{"compound": "PdTe2", "space_group": "P-3m1", "system": "+2.4% biaxial strain in the (0001) plane", "method": "DFT (PBEsol)", "remark": "without LO-TO splitting", "highest optical phonon frequency at Γ [cm-1]": 175}
{"compound": "rock-salt TiC", "method": "DFT (PBE)", "remark": "without LO-TO splitting", "highest optical phonon frequency at Γ [cm-1]": 515}
{"compound": "ScGaN2", "space_group": "R-3m, #166", "method": "DFT (PBEsol)", "remark": "without LO-TO splitting", "highest optical phonon frequency at Γ [cm-1]": 637}
{"compound": "Sc3AlN4", "space_group": "I4/mmm", "system": "+1% biaxial strain in the (001) plane, other dimensions held", "method": "DFT (r2SCAN)", "remark": "without LO-TO splitting", "highest optical phonon frequency at Γ [cm-1]": 613}
{"compound": "Li2PbNAs", "space_group": "P4/mmm", "system": "+1% biaxial strain in the (001) plane", "method": "optB88-vdW", "remark": "without LO-TO splitting", "highest optical phonon frequency at Γ [cm-1]": 502}
{"compound": "gamma-CuBr", "method": "PET-OMAD-S (machine-learned potential)", "remark": "without LO-TO splitting", "highest optical phonon frequency at Γ [cm-1]": 142, "measured": "highest zone-centre phonon = 138 cm⁻¹ (single crystal, 80 K, Raman)"}
{"compound": "SiO2", "space_group": "Pna2_1, #33", "method": "DFT (PBEsol)", "remark": "without LO-TO splitting", "highest optical phonon frequency at Γ [cm-1]": 1175, "measured": "SiO2 (rutile (stishovite), P42/mnm): highest zone-centre phonon = 967 cm⁻¹ (Raman scattering)"}
{"compound": "AlB2-type NbB2", "system": "(0001)-plane biaxial strain: +1.2%", "method": "DFT (PBEsol)", "remark": "without LO-TO splitting", "highest optical phonon frequency at Γ [cm-1]": 758}
{"compound": "SnSi3", "space_group": "P-4m2, #115", "method": "SevenNet-0 (machine-learned potential)", "remark": "without LO-TO splitting", "highest optical phonon frequency at Γ [cm-1]": 413}
{"compound": "Y2O3", "space_group": "P-3m1, #164", "system": "using the La2O3 cell parameters", "method": "DFT (PBEsol)", "remark": "without LO-TO splitting", "highest optical phonon frequency at Γ [cm-1]": 419, "measured": "unstrained Y2O3 (Ia-3): highest zone-centre phonon = 592 cm⁻¹ (powder, Raman)"}
{"compound": "VS2", "system": "nanosheet", "method": "DFT (PBEsol)", "remark": "without LO-TO splitting", "highest optical phonon frequency at Γ [cm-1]": 431}
{"compound": "MgCuNCl", "space_group": "I-4m2", "method": "PET-MAD-S 1.6 (machine-learned potential)", "remark": "without LO-TO splitting", "highest optical phonon frequency at Γ [cm-1]": 633}
{"compound": "Ge2Au2Te5", "space_group": "P-3m1", "method": "r2SCAN+rVV10", "remark": "without LO-TO splitting", "highest optical phonon frequency at Γ [cm-1]": 160}
{"compound": "Li4Cl3Br", "space_group": "Cmmm", "method": "revPBE", "remark": "without LO-TO splitting", "highest optical phonon frequency at Γ [cm-1]": 378}
{"compound": "Li2Cr3SeO8", "space_group": "R-3m, #166", "method": "PET-OMat-S (machine-learned potential)", "remark": "without LO-TO splitting", "highest optical phonon frequency at Γ [cm-1]": 588}
{"compound": "2H-WSe2", "system": "-2.25% (0001) biaxial strain, out-of-plane dimension fixed", "method": "PBE+D3(BJ)", "remark": "without LO-TO splitting", "highest optical phonon frequency at Γ [cm-1]": 312, "measured": "unstrained WSe2 (P63/mmc): highest zone-centre phonon = 310 cm⁻¹ (resonant Raman scattering)"}
{"compound": "pyrite-type RuS2", "system": "under 6 GPa pressure", "method": "DFT (r2SCAN)", "remark": "without LO-TO splitting", "highest optical phonon frequency at Γ [cm-1]": 450}
{"compound": "La2Ag4MgCd", "space_group": "P4/mmm", "method": "PET-MAD-S 1.6 (machine-learned potential)", "remark": "without LO-TO splitting", "highest optical phonon frequency at Γ [cm-1]": 167}
{"compound": "K2HgSnCl6", "space_group": "P4/mmm, #123", "method": "MACE-MPA-0 (machine-learned potential)", "remark": "without LO-TO splitting", "highest optical phonon frequency at Γ [cm-1]": 208}
{"compound": "In2PSb", "space_group": "P3m1, #156", "method": "DFT (r2SCAN)", "remark": "without LO-TO splitting", "highest optical phonon frequency at Γ [cm-1]": 296}
{"compound": "Cd3ZnSe4", "space_group": "P-43m", "system": "on the lattice of Cd3ZnS4", "method": "DFT (PBE)", "remark": "without LO-TO splitting", "highest optical phonon frequency at Γ [cm-1]": 240}
{"compound": "BaSr2Ti3O9", "space_group": "Cmmm, #65", "method": "MACE-MPA-0 (machine-learned potential)", "remark": "without LO-TO splitting", "highest optical phonon frequency at Γ [cm-1]": 763}
{"compound": "Mg2SnGeO6", "space_group": "R3, #146", "method": "PET-OMat-S (machine-learned potential)", "remark": "without LO-TO splitting", "highest optical phonon frequency at Γ [cm-1]": 630}
{"compound": "BaHF", "space_group": "F-43m, #216", "method": "DFT (LDA)", "remark": "without LO-TO splitting", "highest optical phonon frequency at Γ [cm-1]": 781}
{"compound": "ZrN", "space_group": "P6_3/mmc, #194", "system": "uniaxial strain ∥ [1-100]: -1%", "method": "SevenNet-l3i5 (machine-learned potential)", "remark": "without LO-TO splitting", "highest optical phonon frequency at Γ [cm-1]": 739}
{"compound": "Al5As2Sb3", "space_group": "R3m, #160", "method": "PET-OMat-S (machine-learned potential)", "remark": "without LO-TO splitting", "highest optical phonon frequency at Γ [cm-1]": 356}
{"compound": "MoWO6", "space_group": "P4/mmm", "system": "+1.5% biaxial strain in the (001) plane, other dimensions held", "method": "DFT (r2SCAN)", "remark": "without LO-TO splitting", "highest optical phonon frequency at Γ [cm-1]": 937}
{"compound": "GaAlNP", "space_group": "P3m1, #156", "system": "-3% axial strain along [11-20] at fixed cross-section", "method": "MACE-MPA-0+D3(BJ) (machine-learned potential)", "remark": "without LO-TO splitting", "highest optical phonon frequency at Γ [cm-1]": 622}
{"compound": "hexagonal-diamond Ge", "method": "DFT (r2SCAN)", "remark": "without LO-TO splitting", "highest optical phonon frequency at Γ [cm-1]": 299, "measured": "highest zone-centre phonon = 299 cm⁻¹ (4-layer polytype, powder, Raman)"}
{"compound": "CuAu-ordered Ga2SbAs", "space_group": "P-4m2, #115", "method": "DFT (LDA)", "remark": "without LO-TO splitting", "highest optical phonon frequency at Γ [cm-1]": 244}
{"compound": "BaSrHfZrO6", "space_group": "Pmmm", "method": "DFT (PBE)", "remark": "without LO-TO splitting", "highest optical phonon frequency at Γ [cm-1]": 777}
{"compound": "cubic RhSi", "space_group": "P2_13, #198", "method": "MACE-MPA-0 (machine-learned potential)", "remark": "without LO-TO splitting", "highest optical phonon frequency at Γ [cm-1]": 328}